Simulation summary

monoclinic Ge2Bi2SeTe4 (Cm) was studied in HSE06@PBE, where its calculated direct band gap equals 0.637 eV.
orthorhombic Na2GeO3 (Cmc2_1) (+2.25% biaxial strain in (001), no Poisson relaxation) was studied in PBE, where its calculated direct band gap equals 2.991 eV.
monoclinic MgZnCl4 (C2/m) ((100) biaxial strain, ε = -1.6%) was studied in HSE06@PBE, where its calculated direct band gap equals 6.151 eV.
Experiment gives ZnS (P63mc) a band gap of 3.85 eV (4H). 4H-ZnS (P6_3mc) was studied in LDA+U, where its calculated direct band gap equals 2.300 eV.
Experimentally, ZnSnO3 (R3c) has a band gap of 3.4 eV. Within r²SCANh, LiNbO3-type ZnSnO3 (R3c) is found to have a calculated direct band gap of 2.554 eV.
B3NP2 (P3m1) was studied in PBE, where its calculated direct band gap equals 0.558 eV.
Within r²SCAN, tetragonal LiBSiS4 (I-4) is found to have a calculated direct band gap of 3.461 eV.
Within HSE06, rhombohedral Cs2LiScCl6 (R-3m) is found to have a calculated direct band gap of 5.510 eV.
tetragonal PbSrTi2O6 (P4mm) (ε = +3% along [110], all other strain components zero) was studied in GLLB-SC, where its calculated direct band gap equals 4.107 eV.
Within HSE06@PBE, SnHfO4 (P-421m) is found to have a calculated direct band gap of 4.073 eV.
Within HSEsol, an atomically thin sheet of InSbSTe2 is found to have a calculated direct band gap of 1.349 eV.
Experiment gives BN (hexagonal (layered), P63/mmc) a smallest direct gap of 6.42 eV (film, 300 K, photocurrent excitation spectroscopy). Within vdW-DF-cx, wurtzite BN (ε = +2% along [0001], all other strain components zero) is found to have a calculated direct band gap of 7.949 eV.
tetragonal MgSnO2 (P4mm) was studied in rev-vdW-DF2, where its calculated direct band gap equals 1.724 eV.
Within HSE06@PBE, ZnSiO3 (R32) (+1.5% uniaxial strain along [11-20]) is found to have a calculated direct band gap of 5.625 eV.
monoclinic Sc2InAlGaN5 (Cm) was studied in LDA, where its calculated direct band gap equals 1.980 eV.
Within PBE, TiSn3O8 (Cmmm) is found to have a calculated direct band gap of 2.085 eV.
Within HSE06, trigonal YAlN2 (P3m1) is found to have a calculated direct band gap of 3.754 eV.
Experiment gives unstrained SiO2 (P42/mnm) an optical gap of 8.75 eV (single crystal, 290 K, optical absorption threshold). high quartz (SiO2) (uniaxial strain ε = +1.5% along [1-100]) was studied in HSE06@PBE, where its calculated direct band gap equals 7.652 eV.
trigonal GaAlSeS (P3m1) (+2.4% biaxial strain in (0001), no Poisson relaxation) was studied in GW (G₀W₀@PBE), where its calculated direct band gap equals 2.247 eV.
Within HSE06@PBE, tetragonal In2AlP2Sb (I-4m2) ((001) biaxial strain, ε = -0.75%) is found to have a calculated direct band gap of 0.894 eV.
rhombohedral LiBS2 (R3m) was studied in LDA, where its calculated direct band gap equals 1.030 eV.
Within PBEsol, orthorhombic TaNbN2 (Imm2) is found to have a calculated direct band gap of 0.623 eV.
Experiment gives unstrained WS2 (3R, R3m) a smallest direct gap of 2.06 eV (77 K, A exciton transition energy, exciton binding not added). rhombohedral WS2 ((0001) biaxial strain, ε = -2.25%) was studied in GFN1-xTB (tight binding), where its calculated direct band gap equals 2.379 eV.
Within PBE, orthorhombic CdZnGeO4 (Imma) (constrained to the CdZnSnO4 lattice) is found to have a calculated direct band gap of 0.382 eV.
trigonal Cd3SeTe2 (P3m1) (P3m1 configuration, 33% heteroatomic pairs) was studied in r²SCAN, where its calculated direct band gap equals 0.794 eV.
monoclinic SnSi2Ge3 (Cc) was studied in r²SCAN, where its calculated direct band gap equals 0.792 eV.
In the lab, Ga2AlN3 (alloy, P63mc) shows a band gap of 4.09 eV (film, photoluminescence peak). trigonal Ga2AlN3 (P3m1) (+2% biaxial strain in (11-20), no Poisson relaxation) was studied in PBE, where its calculated direct band gap equals 2.071 eV.
PbFCl-type BaFCl was studied in HSE06, where its calculated direct band gap equals 6.816 eV.
orthorhombic PbTiO3 (Amm2) (constrained to the PbZrO3 lattice) was studied in r²SCAN, where its calculated direct band gap equals 3.147 eV.
Within TPSS, Ta3VO10 (Pm) (on the lattice of Ta3NbO10) is found to have a calculated direct band gap of 1.427 eV.
Within PBEsol, AgNa3O2 (R-3m) is found to have a calculated direct band gap of 1.573 eV.
orthorhombic perovskite RbNbO3 ((001) biaxial strain, ε = +2%) was studied in GW (G₀W₀@PBE), where its calculated direct band gap equals 4.308 eV.